{"formula": "MnCoNiPb intermetallic", "sg": "F-43m", "xc": "GGA-PBE", "remark": "without LO-TO splitting", "highest-frequency Γ mode without LO–TO splitting [cm-1]": 196}
{"formula": "ordered Sn0.375Si0.625", "sg": "P-43m", "xc": "GFN1-xTB (tight binding)", "remark": "without LO-TO splitting", "highest-frequency Γ mode without LO–TO splitting [cm-1]": 436}
{"formula": "V2SiC", "sg": "P4/mmm", "xc": "GGA-PBE", "remark": "without LO-TO splitting", "highest-frequency Γ mode without LO–TO splitting [cm-1]": 539}
{"formula": "lead germanide PbGe3", "sg": "P-6m2", "case": "in the SnGe3 lattice", "xc": "GGA-PBEsol", "remark": "doubtful: differences from other cells or methods may come from unequal k-meshes, smearings or other settings; without LO-TO splitting", "highest-frequency Γ mode without LO–TO splitting [cm-1]": 278}
{"formula": "BaCaZr2O6", "sg": "I-42m", "xc": "rigid-ion Morse (force field)", "remark": "without LO-TO splitting", "highest-frequency Γ mode without LO–TO splitting [cm-1]": 931}
{"formula": "NaCl-type CsBr", "expt.": "CsBr (Pm-3m): highest zone-centre phonon 76.39 cm⁻¹ (measured phonon dispersion)", "xc": "GGA-PBEsol", "remark": "without LO-TO splitting", "highest-frequency Γ mode without LO–TO splitting [cm-1]": 72}
{"formula": "PtNiCo2 intermetallic", "sg": "P4mm", "xc": "PET-OMat-S (machine-learned potential)", "remark": "without LO-TO splitting", "highest-frequency Γ mode without LO–TO splitting [cm-1]": 246}
{"formula": "strontium aluminum titanium oxide SrAl2TiO6", "sg": "P4/mmm", "xc": "rigid-ion Morse (force field)", "remark": "without LO-TO splitting", "highest-frequency Γ mode without LO–TO splitting [cm-1]": 858}